{"compound": "ordered CdSe0.25Te0.25S0.5", "space_group": "Amm2, #38", "system": "+1.6% biaxial strain in the (100) plane", "method": "HSE06@PBE", "calculated band gap [eV]": 0.88}
{"compound": "S8Se2Sn4Ti", "space_group": "C2/m, #12", "method": "GW (G0W0 from r²SCAN)", "calculated band gap [eV]": 1.10}
{"compound": "GaTaO4", "space_group": "P1", "method": "MS2", "calculated band gap [eV]": 3.14, "observed": "GaTaO4 (P2/c): band gap 4.61 eV (powder, diffuse reflectance)"}
{"compound": "ordered Cs0.5Rb0.5CaAs", "space_group": "P4mm, #99", "method": "vdW-DF3-opt1", "calculated band gap [eV]": 1.17}
{"compound": "Sn2S3Se", "system": "sheet", "method": "GLLB-SC", "calculated band gap [eV]": 2.04}
{"compound": "LaRh2ScTe2", "space_group": "P-4m2, #115", "method": "SCAN0", "calculated band gap [eV]": 1.55}
{"compound": "Al4AsN2P", "space_group": "Cm, #8", "system": "on the lattice of Ga4N2PAs", "method": "hybrid DFT (HSE06)", "calculated band gap [eV]": 0.00}
{"compound": "BeHg3S4", "space_group": "P-43m", "system": "at 0.5 GPa", "method": "hybrid DFT (HSE06)", "calculated band gap [eV]": 1.39}